Simulation summary

MACE-MPA-0 (machine-learned potential) run on Zn2Cd2S3Se in P3m1, #156 finished: shear modulus (Hill average) = 19.89 GPa, Young's modulus (Hill average) = 53.21 GPa, elastic constant C11 = 82.23 GPa, elastic constant C12 = 42.58 GPa, elastic constant C13 = 34.39 GPa, elastic constant C33 = 106.1 GPa
EAM (force field) run on face-centered cubic Ti finished: volume = 17.9 Å³ per atom [observed: Ti (P63/mmc): volume = 17.66 Å³/atom (diffraction)]
GGA-PBEsol run on Ge2SSe in R-3m finished: lattice constant a = 3.852 Å, lattice constant c = 18.85 Å, density = 5.273 g/cm³, mean distance to the nearest neighbour = 2.703 Å
GGA-PBEsol run on KLiTa2O6 in R32 finished: lattice constant a = 5.491 Å, lattice constant c = 13.75 Å, density = 6.995 g/cm³, mean distance to the nearest neighbour = 2.072 Å, shortest distance from O to its first shell of neighbours = 1.973 Å, longest distance from O to its first shell of neighbours = 1.999 Å